First-principles data

Q: What does AM05 give for Ag substituting for Cu (site 3 of 3) in AuCuSn₂ (space group P3m1, No. 156) (1 in every 9 substituted) (remark: doubtful: it includes the strain energy of another functional's geometry)?
A: The substitutional energy is 0.20 eV.

Task: estimate the DFT (PBEsol) result for the (100) alpha-RbAlF₄ surface (space group P4/mbm, No. 127) (film thickness 10.4 Å) (remark: doubtful: it includes the strain energy of another functional's geometry).
Answer: surface energy γ 0.47 J m⁻²

Task: estimate the PET-MAD-S 1.6 (machine-learned potential) result for NaCl-type LuN.
Answer: Voigt–Reuss–Hill shear modulus 151.3 GPa, Young's modulus E in the Hill approximation 348.4 GPa, elastic constant C11 378.2 GPa, elastic constant C12 60.63 GPa, elastic constant C44 146.5 GPa and Poisson's ratio (Hill) 0.151

Task: estimate the PET-MAD-S 1.6 (machine-learned potential) result for SO₃ (space group R-3c, No. 167).
Answer: Γ-point frequency of the computational cell's topmost phonon branch 842.6 1/cm

Task: estimate the PET-OMat-S (machine-learned potential) result for Nb₂W₃Mo₂ (space group C2/m, No. 12).
Answer: compression modulus 246 GPa

Task: estimate the r2SCAN meta-GGA result for the (001) face of zabuyelite (Li₂CO₃) (space group C2/c, No. 15) (film thickness 8.7 Å).
Answer: E_vac − E_CBM 0.59 eV

Q: What does PBE+D3(BJ) give for a two-dimensional structure of WSSe (space group P-3m1, No. 164) (3L)?
A: The CBM effective mass is 0.55 m_e.

Task: estimate the PBE+D3(BJ) result for Bi₃SbSe₂Te₄ (space group Pm, No. 6).
Answer: avg. interlayer spacing 9.891 Å

Q: What does HSE06@PBE give for a two-dimensional structure of orthorhombic GeSe (2L)?
A: The E_vac − E_CBM is 3.30 eV.
Experimentally, GeSe (Pnma) has an electron affinity of 4.27 eV (ionisation energy less the band gap).

Q: What does PBE+D3(BJ) give for the (10-10) wurtzite CdS surface (film thickness 10.7 Å)?
A: The E_vac − E_CBM is 4.43 eV.
When CdS (P63mc) is measured, the electron affinity is 4.8 eV (single crystal, photoemission).

Task: estimate the DFT (PBE) result for As substituting for Te (next to 3 Re) in MoRe₃S₄Te₄ (space group R3m, No. 160) (1 in every 8 substituted).
Answer: unit-cell parameter a 7.179 Å, unit-cell parameter c 17.73 Å, average distance from the dopant site to its 3 nearest neighbors 2.621 Å and relative change in volume per atom -0.748 %

Q: What does PET-MAD-S 1.6 (machine-learned potential) give for the (110) surface of SnPtTe4 (space group Imma) (5.7 Å film)?
A: The surface energy γ is 0.28 J m⁻².